DFT results

Task: estimate the B3LYP result for hexagonal BaSn5 (P6/mmm).
Answer: E_form -0.1 eV atom⁻¹

Q: What does r²SCAN+rVV10 give for Mg7Si4O14(OH)2 (C2)?
A: The E_form is -2.9 eV atom⁻¹.

Task: estimate the r2SCAN result for cubic RbBH4 (F-43m).
Answer: calculated band-gap energy 6.5 eV

Task: estimate the MS2 result for zircon-type ZrSiO4.
Answer: cell volume per atom 11 Å^3/atom
Experiment gives it a volume of 10.94 Å³/atom (diffraction).

Q: What does PBE0 give for CaTe2O5 (P21/c)?
A: The lattice parameter along the a axis is 9.552 Å, the b lattice parameter is 5.805 Å, the length of lattice vector c is 11.062 Å and the angle β between lattice vectors a and c is 114.27 deg.

Task: estimate the r2SCAN result for defect chalcopyrite HgIn2Te4.
Answer: lattice parameter along the a axis 6.354 Å and length of lattice vector c 12.568 Å
When it is measured, a = 6.186, c = 12.37 Å (defect chalcopyrite, 298 K, structure assignment uncertain).

Q: What does r²SCAN0 give for SbF3 (Ama2)?
A: The E_form is -2.5 eV atom⁻¹.
In experiments on it, the formation enthalpy is -915.5 kJ/mol (orthorhombic, 298 K).

Task: estimate the LDA result for EuIn2As2 (P63/mmc).
Answer: local spin moment on Eu 6.75 μB

Task: estimate the r²SCAN+rVV10 result for WOCl4 (I4).
Answer: atomization energy per atom 4.19 eV atom⁻¹

Task: estimate the B3LYP result for iron pyrite (FeS2).
Answer: elastic constant C33 300 GPa, elastic constant C44 105 GPa and elastic constant C66 105 GPa
Experimentally, it has a C44 of 105.2 GPa (pyrite, single crystal, 298 K).

Q: What does r²SCANh give for rhombohedral Sb (R-3m)?
A: The Debye temperature (Θ_D) is 206 K.
Experimentally, it has a Debye temperature of 211 K (rhombohedral).

Q: What does r²SCAN+D4 give for orthorhombic CsB3O5 (P2_12_12_1)?
A: The cell volume per atom is 13 Å^3/atom.
In experiments on it, the volume is 13.35 Å³/atom (diffraction).

Task: estimate the vdW-DF-cx result for α-Sc.
Answer: elastic constant C33 106 GPa, elastic constant C44 31.7 GPa and elastic constant C66 33.6 GPa
Experiment gives it a C33 of 106.9 GPa (α, hcp, 300 K), a C44 of 27.7 GPa (single crystal) and a C66 of 29.8 GPa (hcp, 300 K).

Task: estimate the HSEsol result for monoclinic Bi4O3(BO3)2 (P2_1/c).
Answer: static k value 48

Q: What does HSE06+D3 give for rock-salt PbTe?
A: The Γ-point TO mode frequency is 45.8 cm⁻¹.
When it is measured, the zone-centre TO phonon is 31 cm⁻¹ (NaCl structure).

Q: What does B3LYP give for La2MgTiO6 (P21/c) (remark: of the electrons alone, at long wavelengths)?
A: The refractive index n is 2.11 and the birefringence δ is 0.0291.